Simulation summary

1. TiSnSe4 (space group P2/m): PBE+D3(BJ) atomic volume 23.3 Å^3/atom
2. MgScIn5HfO12 (space group C2): MACE-MPA-0+D3(BJ) (machine-learned potential) atomic volume 14.9 Å^3/atom
3. orthorhombic tin(II) selenide (space group Pnma): rVV10 atomic volume 28.8 Å^3/atom; vs experiment: SnSe (Fm-3m): volume = 27.27 Å³/atom (diffraction)
4. SiGe3N4O2 (space group P1): SevenNet-0 (machine-learned potential) atomic volume 13.7 Å^3/atom
5. Li2AuGa (space group F-43m): PBEsol atomic volume 14.7 Å^3/atom; vs experiment: volume = 14.81 Å³/atom (diffraction)
6. PtPdNi2 (space group Pmmm): MACE-MPA-0 (machine-learned potential) atomic volume 13.3 Å^3/atom
7. HfZr2VN4 (space group Cmmm): PBEsol atomic volume 11.0 Å^3/atom
8. SiGe5 (space group P2_1): RPBE atomic volume 21.6 Å^3/atom